Simulation summary

compound	space group	system	method	result	expt.
CdHg4Se3Te2	Imm2	-0.8% biaxial strain in the (001) plane	SOGGA	lowest zone-centre optic mode frequency (negative when imaginary) 14.83 cm-1	-
LaAuZn3	I4mm	-	r2SCAN meta-GGA	theoretical density 8.798 g/cm3; mean NN distance 2.694 angstrom; lattice constant a 4.260 angstrom; ⟨d⟩ from the La site to its 16 NNs 3.386 angstrom	-
ScRhZn4	F-43m	-1.2% uniaxial strain along [001]	DFT (PBEsol)	atomic volume 14.0 Å3/atom	-
cubic AlP	-	-	HISS	computed E_g^dir 4.728 eV	smallest direct gap = 3.62 eV (experimental value from Madelung's handbook)
ordered HgGe₀.₅Si₀.₅As₂	I4̄2m, No. 121	-	PET-MAD-S 1.6 (machine-learned potential)	atomic volume 24.9 Å3/atom	-
RuPdZn2	Fm-3m	-	r2SCAN meta-GGA	theoretical density 10.34 g/cm3; mean NN distance 2.603 angstrom; lattice constant a 6.011 angstrom; ⟨d⟩ from the Zn site to its 8 NNs 2.603 angstrom	-
Co₃Si₂	R3̄m, No. 166	at the lattice parameters of Co₃Ge₂	DFT (PBEsol)	computed band gap E_g 0.00 eV	-
Pd₅CaSi	P4/mmm, No. 123	-	SCAN	computed band gap E_g 0.00 eV	-